DFT results

Th3YAs4 in Pm-3m, no. 221
functional: r²SCAN
formation energy per atom: -1.65 eV/atom

TbNaP2S6 in P-1, no. 2, (011) facet
functional: r²SCAN
remark: 4f levels left out
VBM depth below vacuum: 6.04 eV

Ir6Zr2B in Fm-3m, no. 225
functional: r²SCAN
incompressibility: 291 GPa

ZrLu2CaN4 in Cmmm, no. 65
functional: r²SCANh
formation energy per atom: -1.92 eV/atom

VBO4 in I-4
functional: r²SCAN
self-trapped electron level depth: 1.69 eV
electron self-trapping energy: 0.83 eV
V-centered electron polaron level depth: 1.69 eV

Ga4TeSe3 in P63mc, no. 186
functional: r²SCAN+rVV10
computed min. direct gap: 1.05 eV

Bi2FeAlO6 in Pc, neutral O vacancy, O-rich
functional: r²SCAN
defect formation energy: 3.72 eV

Rh3Ni in I4/mmm, no. 139
functional: PBEsol
remark: the magnetic order is undecided
site magnetic moment (max.): 0.41 μB
saturation magnetic polarisation Js: 0.17 T
modulus of the electron spin polarization P(EF): 3 %
energy gain of the FM state over the most stable alternative spin configuration: 3 meV per magnetic atom

wolframite-type VFeO4 in P2/c, no. 13
functional: HSE06
site magnetic moment (max.): 3.93 μB
saturation magnetic polarisation Js: 0.00 T
energy gain of the FM state over the most stable alternative spin configuration: -23 meV per magnetic atom
measured: VFeO4 (P-1): ordered moment = 4.51 μB (for Fe, the largest of three sites, along the ellipse's major axis, at 2 K, by neutron diffraction)

MnBa2O4 in I4/mmm, no. 139
functional: r²SCAN+U
formation energy per atom: -2.62 eV/atom

ZnCdHg2S4 in I-4, no. 82
functional: HSE06+D3
formation energy per atom: -0.54 eV/atom

Zr4CN in Imma, (110) surface
functional: r²SCAN
remark: on (110), next to Zr
Ea(H2* dissociation, r2SCAN): 0.12 eV
r2SCAN transition-state energy for H2 dissociation: -0.11 eV
r2SCAN dissociative adsorption energy of H2 (adjacent fragments): -1.82 eV